Simulation summary

Calculations on HfNi6Al (Amm2) (on the lattice of HfPd6Al) with PBEsol yield a density of states within about 0.4 eV of the Fermi level of 1.235 states/eV per atom, a spin polarisation near the Fermi level of -11.35 % and a largest spin moment on one atom of 0.137 μB.

Calculations on samarium disulfide (#14) with rVV10 yield a density of states within about 0.4 eV of the Fermi level of 1.523 states/eV per atom, a spin polarisation near the Fermi level of 90.22 % and a largest spin moment on one atom of 5.268 μB.

With r2SCAN+SOC, we obtain for Ta5W3N6 (C2/m) a density of states within about 0.4 eV of the Fermi level of 0.379 states/eV per atom.

With r2SCAN, we obtain for copper germanium sulfide (#8) (Cm-type ordering) a density of states within about 0.4 eV of the Fermi level of 0.334 states/eV per atom and an energy relative to the Cc order of 91.23 meV/atom.

In the lab, unstrained Y2Ru2O7 (cubic pyrochlore, Fd-3m) shows an ordered moment of 1.36 μB (for Ru, neutron powder diffraction). With optPBE-vdW, we obtain for yttrium ruthenate pyrochlore ((001)-plane biaxial strain: -1%) a density of states within about 0.4 eV of the Fermi level of 0.735 states/eV per atom, a spin polarisation near the Fermi level of -13.70 % and a largest spin moment on one atom of 0.328 μB.

With r2SCAN, we obtain for C6Si3Ta2Ti (#156) ((11-20)-plane biaxial strain: +2%) (remark: doubtful: the average over energy may be far from the value at the Fermi level itself, and can even change the other way) a density of states within about 0.4 eV of the Fermi level of 0.292 states/eV per atom.

Calculations on ordered VS0.5Se1.5 (#31) with SCAN+rVV10 yield a density of states within about 0.4 eV of the Fermi level of 0.477 states/eV per atom, a spin polarisation near the Fermi level of 74.98 % and a largest spin moment on one atom of 1.333 μB.

With rVV10, we obtain for manganese dihydride (#139) (at 10 GPa) (remark: not the ground state) a density of states within about 0.4 eV of the Fermi level of 0.888 states/eV per atom and a largest spin moment on one atom of 0.000 μB.

Calculations on CoCu2Se3 (#59) with SCAN+rVV10 yield a density of states within about 0.4 eV of the Fermi level of 0.508 states/eV per atom.

With LDA, we obtain for CrAg5 (C2/m) a density of states within about 0.4 eV of the Fermi level of 0.416 states/eV per atom and a largest spin moment on one atom of 3.645 μB.

Calculations on GeO4V (#65) with SOGGA11 yield a density of states within about 0.4 eV of the Fermi level of 0.457 states/eV per atom, a spin polarisation near the Fermi level of 71.67 % and a largest spin moment on one atom of 0.861 μB.

With r2SCAN, we obtain for Ba2CuNi3P8 (#115) (under uniaxial strain of -2.4% in the [110] direction) a density of states within about 0.4 eV of the Fermi level of 0.316 states/eV per atom, an energy relative to the unstrained cell of 3.876 meV/atom and a uniaxial stress, positive in tension of -2.944 GPa.